## tetragonal CuAgCl₂ (P-4m2, no. 115)
DFT (PBE) results
calculated energy band gap: 0.33 eV

## orthorhombic scandium tantalate (Cmmm, no. 65), (100)-oriented surface, 10.0 Å film
r2SCAN meta-GGA results
calculated energy band gap: 0.59 eV

## monoclinic Mn₂Fe₃ (C2/m, no. 12)
WC results
calculated energy band gap: 0.00 eV

## GaAlP₂, thin film exposing the (11-20) face, about 8 Å thick ({110} on the underlying cubic axes), with Sb for the outermost P
vdW-DF results
calculated energy band gap: 0.26 eV

## trigonal InGaAlAs₃ (P3m1, no. 156), (11-20)-oriented surface, 8.2 Å film
DFT (PBE) results
calculated energy band gap: 1.21 eV

## trigonal Mg₃HgSTe₃ (P3m1, no. 156), (11-20)-oriented surface, 6.7 Å film
HSE06@PBE results
calculated energy band gap: 2.63 eV

## monoclinic hafnia (P2₁/c, no. 14), (001)-oriented surface, 10.6 Å film
HSE06@PBE results
calculated energy band gap: 6.09 eV
experimental value: bulk HfO2 (monoclinic, P21/c): band gap = 5.7 eV

## trigonal zinc tin nitride (P3m1, no. 156)
HSE06 hybrid DFT results
calculated energy band gap: 0.00 eV

## geversite (platinum diantimonide), (001)-oriented surface, 9.7 Å film
r2SCAN meta-GGA results
calculated energy band gap: 0.00 eV
experimental value: bulk PtSb2 (Pa-3): band gap = 0.1 eV

## GeTiO4 (Cmmm), (100) surface, 6.4 Å film
DFT-LDA results
calculated energy band gap: 2.49 eV

## zinc-blende tin carbide, (110)-oriented surface, 7.1 Å film, hydrogen-capped
WC results
calculated energy band gap: 2.15 eV

## monoclinic CdZn₄S₃Se₂ (Cm, no. 8)
HSE06@PBE results
calculated energy band gap: 2.48 eV

## tetragonal HZO (I4₁/a, no. 88)
r2SCAN meta-GGA results
calculated energy band gap: 4.83 eV

## hexagonal cadmium sulphide (P6₃/mmc, no. 194), (10-10)-oriented surface, 6.6 Å film
r2SCAN meta-GGA results
calculated energy band gap: 1.25 eV
experimental value: bulk CdS (phase not stated): band gap = 2.43 eV (298 K, direct, bulk value)

## orthorhombic tin(II) sulfide (Pnma, no. 62)
revTPSS results
calculated energy band gap: 0.64 eV
experimental value: band gap = 1.05 eV (alpha-SnS, orthorhombic Pnma)

## monoclinic BiSbTe₃ (P2/m, no. 10)
HSE06 hybrid DFT results
calculated energy band gap: 0.34 eV